DFT results

When C15 Pt2La is calculated with r2SCAN, the cell volume per atom is 19.9 Å³/atom. Experiment gives Pt2La (Fd-3m) a volume of 19.43 Å³/atom (diffraction). When cubic Mg2AgRh (Fm-3m) is calculated with BLYP, the cell volume per atom is 17.3 Å³/atom. We ran PET-OMAD-S (machine-learned potential) on orthorhombic OsP2 (Immm) (remark: doubtful) and found that its cell volume per atom is 14.9 Å³/atom. When OsP2 (Pnnm) is measured, the volume is 14.45 Å³/atom (120 K, diffraction). We ran r2SCAN on rhombohedral TaTiC (R3m) and found that its cell volume per atom is 13.6 Å³/atom. We ran rev-vdW-DF2 on CaO (+0.8% strain applied along the [111] axis) and found that its cell volume per atom is 14.1 Å³/atom. Experiment gives unstrained CaO (Fm-3m) a volume of 13.91 Å³/atom (diffraction). When B1 BaS (biaxially strained by -1% in the (001) plane) is calculated with r2SCAN, the cell volume per atom is 32.6 Å³/atom. As measured, unstrained BaS (Fm-3m) has a volume of 32.58 Å³/atom (diffraction). When trigonal BeZn2S2Se (P3m1) is calculated with PET-OMat-S (machine-learned potential), the cell volume per atom is 19.4 Å³/atom. When tetragonal PbBrCl (P4/nmm) is calculated with PBEsol, the cell volume per atom is 28.5 Å³/atom. When rhombohedral KNbO3 (at 2 GPa) is calculated with PET-OMAD-S (machine-learned potential), the cell volume per atom is 12.7 Å³/atom. In the lab, KNbO3 (P4mm) at ambient pressure shows a volume of 12.98 Å³/atom (diffraction). We ran PBEsol on rocksalt HfN (at 20 GPa) and found that its cell volume per atom is 10.7 Å³/atom. In the lab, HfN (Fm-3m) at ambient pressure shows a volume of 11.53 Å³/atom (diffraction). We ran rVV10 on orthorhombic BN (Fmm2) and found that its cell volume per atom is 9.0 Å³/atom. When BN (F-43m) is measured, the volume is 5.91 Å³/atom (diffraction). When hexagonal Be (P6_3/mmc) (at 4.5 GPa) is calculated with PET-OMAD-S (machine-learned potential), the cell volume per atom is 7.6 Å³/atom. Experiment gives Be (P63/mmc) at ambient pressure a volume of 8.11 Å³/atom (diffraction).